{"formula": "AgCo3Ir", "sg": "R3m, rhombohedral", "xc": "r²SCAN", "net moment [μB per atom]": 1.29}
{"formula": "NiPtCo4Fe4", "sg": "Amm2, orthorhombic", "case": "at p = 5 GPa", "xc": "r²SCAN", "net moment [μB per atom]": 1.92}
{"formula": "Rh6NiCu", "sg": "C2/m", "xc": "LDA", "net moment [μB per atom]": 0.11}
{"formula": "RuCr2", "sg": "P-3m1, trigonal", "xc": "vdW-DF", "remark": "doubtful", "net moment [μB per atom]": 0.63}
{"formula": "BaCaMnO4", "sg": "I4mm", "case": "+0.5% uniaxial strain along [001]", "xc": "r²SCAN", "net moment [μB per atom]": 0.00}
{"formula": "ordered Hf0.25Zr0.75Co", "sg": "Pmmm, orthorhombic", "xc": "LDA", "remark": "doubtful", "net moment [μB per atom]": 0.00}
{"formula": "SnPd4U", "sg": "F-43m, cubic", "xc": "HSE06", "net moment [μB per atom]": 0.44}
{"formula": "Au2CoSn", "sg": "P4/mmm", "xc": "HSEsol", "remark": "doubtful: the run may have ended in a false, metastable or unconverged electronic or spin state", "net moment [μB per atom]": 0.57}
{"formula": "Al2Ti5V", "sg": "R-3m, rhombohedral", "xc": "r²SCAN", "net moment [μB per atom]": 0.51}
{"formula": "Sn2Fe3", "sg": "R-3m, rhombohedral", "case": "(0001) in-plane biaxial strain of +1.5%", "xc": "mBEEF", "net moment [μB per atom]": 1.38, "lab value": "unstrained Sn2Fe3 (R-3m): net moment = 1.18 μB/atom (roughly, at 5 K)"}
{"formula": "RuSrBa2O6", "sg": "Fm-3m, cubic", "xc": "optB88-vdW", "net moment [μB per atom]": 0.20}
{"formula": "LaMnSbO6", "sg": "P312", "case": "-1% biaxial strain in the (0001) plane", "xc": "rVV10+U", "net moment [μB per atom]": 0.33}